{"compound": "dibismuth triselenide", "space_group": "Pnma, #62", "system": "biaxially strained by +2% in the (100) plane, cell otherwise fixed", "method": "PBE+D3(BJ)", "theoretical min. direct gap [eV]": 0.986, "lab value": "unstrained Bi2Se3 (trigonal layered, R-3m): band gap 0.2 eV (optical measurement)"}
{"compound": "ZrSi3O8", "space_group": "C2", "method": "hybrid DFT (HSE06)", "theoretical min. direct gap [eV]": 6.957}
{"compound": "calcium wolframate", "space_group": "I41/amd, #141", "method": "HSE06@PBE", "theoretical min. direct gap [eV]": 6.205}
{"compound": "Hf3S5Se", "space_group": "P3m1, #156", "method": "hybrid DFT (HSE06)", "theoretical min. direct gap [eV]": 2.162, "lab value": "Hf3S5Se (alloy, P-3m1): band gap 1.73 eV (300 K, optical absorption edge)"}
{"compound": "SrPbTi2O6", "space_group": "I-42m", "system": "+4.5% biaxial strain in the (001) plane, other dimensions held", "method": "DFT (PBEsol)", "theoretical min. direct gap [eV]": 1.691}
{"compound": "PbTe", "space_group": "P63/mmc", "method": "HSE06@PBE", "theoretical min. direct gap [eV]": 1.464, "lab value": "PbTe (rocksalt, Fm-3m): smallest direct gap 0.32 eV (300 K)"}
{"compound": "B2 rubidium iodide", "method": "GW (G0W0 from PBE)", "theoretical min. direct gap [eV]": 5.840, "lab value": "RbI (rocksalt, Fm-3m): band gap 6.1 eV"}
{"compound": "Na2SeO4", "space_group": "Fddd", "system": "+2.4% uniaxial strain along [001]", "method": "hybrid DFT (HSE06)", "theoretical min. direct gap [eV]": 5.299}
{"compound": "spinel cadmium gallium oxide", "method": "HSE06@PBE", "theoretical min. direct gap [eV]": 3.042, "lab value": "band gap 3.5 eV (powder, diffuse reflectance)"}
{"compound": "AlGaScN3", "space_group": "P3m1, #156", "method": "hybrid DFT (HSE06)", "theoretical min. direct gap [eV]": 3.302}
{"compound": "BiNbLi2O6", "space_group": "R-3, #148", "system": "under biaxial strain of +2.25% in the (0001) plane", "method": "DFT (PBE)", "theoretical min. direct gap [eV]": 1.399}
{"compound": "Sn2ZrHfS8", "space_group": "P3m1, #156", "system": "under biaxial strain of +0.8% in the (0001) plane", "method": "HSE06@PBE", "theoretical min. direct gap [eV]": 2.587}
{"compound": "SnTiSr2O6", "space_group": "I4/m, #87", "system": "under uniaxial strain of +2% in the [110] direction", "method": "HSE03", "theoretical min. direct gap [eV]": 4.070}
{"compound": "Ge4SSe2Te", "space_group": "Pm", "system": "-0.5% uniaxial strain along [010]", "method": "HSE06@PBE", "remark": "doubtful: the k-points may have missed a band edge, or a crossing of bands", "theoretical min. direct gap [eV]": 0.972}
{"compound": "Al2BiLaO6", "space_group": "P-3m1, #164", "method": "hybrid DFT (HSE06)", "theoretical min. direct gap [eV]": 3.771}
{"compound": "WGeSiO6", "space_group": "P2, #3", "system": "under uniaxial strain of +1.5% in the [001] direction", "method": "DFT (PBE)", "theoretical min. direct gap [eV]": 0.930}